According to PBEsol, TaNbAsP (Imm2) (+2.4% biaxial strain in the (001) plane) (remark: doubtful) has a mean Fermi velocity of 3.190 10⁵ m/s.
According to r2SCAN, PtSe2 (P-3m1) (on the lattice of PtS2) (remark: doubtful) has a mean Fermi velocity of 5.032 10⁵ m/s.
At the LDA+SOC level, hcp Hf (P6_3/mmc, no. 194) (remark: doubtful) shows a mean Fermi velocity of 3.228 10⁵ m/s.
At the RPBE level, ZrN (zirconium nitride) (P6_3/mmc, no. 194) (uniaxially strained by -3% along [1-100]) (remark: doubtful) shows a mean Fermi velocity of 4.612 10⁵ m/s.
According to PBEsol, delafossite PdCoO2 (R-3m) (+2% biaxial strain in the (0001) plane) has a mean Fermi velocity of 5.336 10⁵ m/s.
According to PBEsol, hcp Re (remark: doubtful) has a mean Fermi velocity of 5.167 10⁵ m/s.
According to LDA, CuGaOTe (R3m, no. 160) (pressure: 2 GPa) (remark: doubtful) has a mean Fermi velocity of 5.795 10⁵ m/s.
According to PBE+D3(BJ), PtSTe (R3m) has a mean Fermi velocity of 3.377 10⁵ m/s.
At the WC level, L12 Ni3Ge shows a mean Fermi velocity of 1.600 10⁵ m/s.
At the SCAN level, WP (tungsten phosphide) (P6_3mc, no. 186) (remark: doubtful) shows a mean Fermi velocity of 4.609 10⁵ m/s.
At the SCAN level, HfN (hafnium nitride) (P6_3/mmc, no. 194) (remark: doubtful) shows a mean Fermi velocity of 5.103 10⁵ m/s.
At the r2SCAN level, TiTe (titanium telluride) (Fm-3m, no. 225) (remark: not the ground state; doubtful) shows a mean Fermi velocity of 1.799 10⁵ m/s.
At the rSCAN level, CaGa intermetallic (Cmcm, no. 63) (in the unit cell of CaSi) (remark: doubtful) shows a mean Fermi velocity of 4.272 10⁵ m/s.
At the r2SCAN level, cubic CrN (under uniaxial strain of -3% in the [111] direction, other dimensions fixed) (remark: not the ground state) shows a mean Fermi velocity of 2.514 10⁵ m/s, a spin polarisation near the Fermi level of 75.45 % and a largest spin moment on one atom of 2.807 μB. In experiments on unstrained CrN (Fm-3m), the ordered moment is 2.4 μB (for Cr, in the orthorhombic phase below the Néel point, by neutron diffraction).
At the PBEsol level, MgPb intermetallic (Pmma, no. 51) shows a mean Fermi velocity of 11.40 10⁵ m/s.
At the PBEsol level, BaSi (Cmcm) (on the lattice of BaGe) (remark: doubtful) shows a mean Fermi velocity of 2.748 10⁵ m/s.
According to r²SCAN+D3(BJ), Ag2AuSn (P3m1) (+1% biaxial strain in the (0001) plane) has a mean Fermi velocity of 10.88 10⁵ m/s.
According to optB86b-vdW, TiNbCSn (P3m1, no. 156) (pressure: 0.5 GPa) has a mean Fermi velocity of 2.600 10⁵ m/s.
According to revPBE, NiCu intermetallic (Cmmm, no. 65) has a mean Fermi velocity of 3.307 10⁵ m/s.
According to WC+SOC, B2 CoAl (Pm-3m) (remark: doubtful) has a mean Fermi velocity of 3.071 10⁵ m/s.
At the PW91 level, L12 Pd3Fe (Pm-3m) shows a mean Fermi velocity of 3.299 10⁵ m/s, a spin polarisation near the Fermi level of -44.02 % and a largest spin moment on one atom of 3.319 μB. As measured, Pd3Fe (Pm-3m) has an ordered moment of 2.73 μB (ordered AuCu3 type, for Fe).
According to PBE, CaZnSn2 intermetallic (P4/mmm, no. 123) (remark: doubtful) has a mean Fermi velocity of 6.648 10⁵ m/s.
At the TPSS level, MnPt3 intermetallic (Pm-3m, no. 221) (in the unit cell of MnNi3) (remark: doubtful) shows a mean Fermi velocity of 4.555 10⁵ m/s.
According to PBEsol, Zr2SiGe (Pmmm, no. 47) (remark: doubtful) has a mean Fermi velocity of 3.817 10⁵ m/s.